Compound; Space group; Case; Functional; Remark; Calculated energy band gap [eV]; experimental value
Ta2Se3; P21/m; +0.75% biaxial strain in the (100) plane; HISS; -; 0.00; -
Ag2ScGaS4; I-42m; -; GW (G₀W₀@r2SCAN); -; 2.73; -
tetragonal Ni2 Sc1 Ti1; #123; -; HSE06; -; 0.00; -
Li12As2BiP; Imm2; -2.4% uniaxial strain along [010]; HSE06; -; 0.89; -
trigonal As1 In2 P1; #156; -; HSEsol; -; 0.73; -
trigonal Mo2 Re2 S7 Se1; #156; external pressure of 1.5 GPa; r2SCAN+D3(BJ); -; 0.00; -
Sr4CaO5; I4/m; -; HSE06; -; 4.84; -
triclinic As4 O7 Se1; #2; -; B1WC; -; 3.52; -
2H-molybdenum ditelluride; #194; -; DD-r2SCANH; -; 1.13; band gap = 0.94 eV (room-temperature photoluminescence)
Pd6Se; R-3m; -; rev-vdW-DF2; -; 0.00; -
Ba3As2S8; P-3m1; +1.5% biaxial strain in the (0001) plane, other dimensions held; mBJ; -; 2.24; -
tetragonal As2 Si1 Sn1; #122; -; r2SCAN; -; 0.00; -
TlHgF3; Pm-3m; -; HSE06; doubtful: two programs disagree under PBEsol; 3.21; -
rock-salt mercury selenide; #225; external pressure of 3 GPa; HSE12s; -; 0.00; HgSe (F-43m) at ambient pressure: band gap = 0.0 eV (zero-gap material)
trigonal As1 Cl6 In1 Pb1; #149; with the lattice vectors of ScInPbCl6; HSE06; -; 2.94; -
monoclinic Pt1 Ru2 Ti1; #11; -; HSE12s; -; 0.00; -